First-principles data

Y₄Ga₂O in #64 by hybrid DFT (HSE06) -> calculated E_gap 0.0 eV
PaTaO₅ in #15 by r2SCAN+rVV10 -> V/N 14 A^3/atom
GdPdSi₃ in #10 by r2SCAN+rVV10 -> V/N 18 A^3/atom
LuFe₂ScO₆ in #143 by hybrid DFT (HSE06) -> calculated E_gap 3.0 eV; vs measured: Lu0.5Sc0.5FeO3 (alloy, hexagonal, P63cm): band gap = 1.75 eV (300 K, UV-Vis absorption)
Tl₂BeSnTe₄ in #121 by r2SCAN+rVV10 -> V/N 31 A^3/atom
CaZnO2 in Pnma by r2SCAN, without spin-orbit coupling, over all directions -> effective mass of electrons 0.38 m₀
Y₂Al₃ in #43 by DFT (r2SCAN) -> calculated E_gap 0.0 eV
RbScPo₂ in #166, (10-17) surface by DFT (r2SCAN) -> γ_surf 0.3 J/m2
SrV10O15 in Cmce by r2SCAN+U -> calculated minimum direct band gap 0.86 eV
Gd₃InO₆ in #206 by DFT (r2SCAN) -> V/N 15 A^3/atom
Rb2Sn2O3 in R-3m by hybrid DFT (HSE06) -> calculated E_gap 1.7 eV
AgZn₂InSe₄ in #121 by DFT (r2SCAN) -> total magnetic moment per atom 0.0 μB/atom
SrIn5O8 in F-43m by DFT (r2SCAN) -> theoretical density 6.37 g/cm^3, ΔE vs. competing phases 82 meV/atom, cohesive energy 4.53 eV per atom, total density of states (TDOS) at EF 0.10 per eV per atom
Ni₂Ge₃O₈ in #12 by r2SCAN+U -> bulk modulus K 169 GPa
AgBC₄N₄ in #215 by hybrid DFT (HSE06) -> calculated minimum direct band gap 6.04 eV, calculated energy gap including spin-orbit interaction 5.79 eV
Y₈P₃S₄ in #166 by DFT (r2SCAN) -> enthalpy of formation -2.0 eV per atom